Simulation summary

crystal & space group & case & functional & remark & result & experiment \\
\hline
orthorhombic PtCaP & No. 26 & - & PET-OMat-S (machine-learned potential) & - & mean atomic volume 20 Å^3/atom & - \\
rhombohedral InHgAsSe & No. 160 & - & DFT (r2SCAN) & - & mean atomic volume 29 Å^3/atom & - \\
tetragonal Cu$_{2}$VGe & No. 139 & +2% [110] uniaxial strain & DFT (r2SCAN) & - & lattice constant a 3.623 Å; cell length c 7.944 Å; density 7.984 g/cm3; mean nearest-neighbour (NN) spacing 2.538 Å; shortest Ge–neighbor distance in the first coordination shell 2.538 Å; longest center-to-vertex distance in the Ge coordination polyhedron 2.688 Å & - \\
MnCoP & P4/nmm & - & DFT-PBEsol & - & density 7.261 g/cm3; mean nearest-neighbour (NN) spacing 2.221 Å; lattice constant a 3.410 Å; cell length c 5.698 Å; average of the 8 shortest interatomic distances from the Co site 2.308 Å & - \\
MnPtSn & F-43m & on the lattice of UPtSn & MACE-MPA-0 (machine-learned potential) & - & polycrystalline longitudinal sound velocity 2.920 km/s; transverse elastic wave velocity in the polycrystal 1.800 km/s; elastic-constant Debye temperature T$_{D}$ 202.7 K & - \\
rhombohedral Ni$_{4}$Fe$_{3}$ & No. 146 & - & EAM (force field) & - & min. optical phonon freq. at Γ (imag. as negative) 151.8 cm⁻¹ & - \\
triclinic C$_{8}$H$_{6}$F$_{3}$NO & No. 2 & under an applied pressure of 4.5 GPa & HSE06+D3(BJ) & - & mean atomic volume 8 Å^3/atom & C8H6F3NO (P-1) at ambient pressure: volume 10.30 Å³/atom (150 K, diffraction) \\
rhombohedral MnCu$_{2}$Pt$_{2}$ & No. 166 & - & DFT (r2SCAN) & not the ground state & elastic stiffness constant C$_{13}$ 118.3 GPa; elastic stiffness constant C$_{33}$ 291.0 GPa; elastic stiffness constant C$_{44}$ 55.45 GPa; highest spin magnetic moment among all atomic sites 3.827 μ_B; Voigt-Reuss-Hill Poisson ratio ν$_{VRH}$ 0.332; polycrystalline longitudinal sound velocity 4.483 km/s & - \\
orthorhombic PbRbIBr$_{2}$ & No. 36 & - & PET-OMat-S (machine-learned potential) & - & enthalpy of formation -1.3 eV per atom & - \\
TaW2Mo13 & P4/mmm & - & hybrid DFT (HSE06) & - & calculated VBM–CBM gap 0.0 eV & - \\
monoclinic Gd$_{3}$Si$_{2}$P$_{4}$ & No. 15 & - & PBE+U & - & magnetization M 2.4 μB per atom & - \\
monoclinic AuAsSe$_{4}$ & No. 15 & - & hybrid DFT (HSE06) & - & density 5.671 g/cm3; mean nearest-neighbour (NN) spacing 2.374 Å; lattice constant a 9.254 Å; lattice parameter b 8.041 Å; cell length c 9.407 Å; ∠(a, c) of the conventional cell 100.4 deg & - \\
Ir6SnGe & P42/mcm & - & vdW-DF-C09 & doubtful: it includes the strain energy of another functional's geometry & enthalpy of formation 0.0 eV per atom & - \\
triclinic AlAsO$_{4}$ & No. 1 & - & MACE-MPA-0 (machine-learned potential) & - & transverse elastic wave velocity in the polycrystal 2.960 km/s; elastic-constant Debye temperature T$_{D}$ 374.9 K & - \\
tetragonal In$_{3}$CdCo$_{4}$ & No. 123 & - & DFT (r2SCAN) & - & enthalpy of formation 0.3 eV per atom & - \\
monoclinic benzene (C$_{6}$H$_{6}$) & - & under an applied pressure of 1 GPa & HSE06+D3 & doubtful: two programs disagree under rVV10 & change in cell volume -8.335 % & - \\
tetragonal BiCu$_{3}$ & No. 139 & in the Ni$_{3}$Bi lattice & PET-OMat-S (machine-learned potential) & - & bulk modulus 167 GPa & - \\
Hg2Zn5S7 & R3m & - & PET-OMAD-S (machine-learned potential) & - & min. optical phonon freq. at Γ (imag. as negative) 18.82 cm⁻¹ & - \\
monoclinic W$_{2}$ZrSeS$_{5}$ & No. 8 & - & hybrid DFT (HSE06) & - & calculated VBM–CBM gap 0.0 eV & - \\
orthorhombic SnAlPd$_{6}$ & No. 38 & - & DFT-PBEsol & - & density of states within about 0.4 eV of the Fermi energy 0.643 states/eV per atom & - \\
hexagonal In$_{8}$Co & No. 189 & -1.5% equibiaxial strain in (0001) & DFT-PBEsol & - & mean atomic volume 23 Å^3/atom & - \\
hexagonal Ni$_{5}$Co & No. 189 & - & MEAM (force field) & - & elastic stiffness constant C$_{44}$ 77.09 GPa; Voigt-Reuss-Hill Poisson ratio ν$_{VRH}$ 0.292; polycrystalline longitudinal sound velocity 5.981 km/s; transverse elastic wave velocity in the polycrystal 3.243 km/s; elastic-constant Debye temperature T$_{D}$ 484.6 K & - \\
tetragonal Bi$_{3}$Ca$_{7}$O$_{2}$ & No. 139 & +1.6% equibiaxial strain in (001) & MS-PBEl & - & density of states within about 0.4 eV of the Fermi energy 0.386 states/eV per atom & - \\
C14H10N2 & P21/c & at 2 GPa & HSE06+D3(BJ) & - & min. optical phonon freq. at Γ (imag. as negative) 67.12 cm⁻¹ & - \\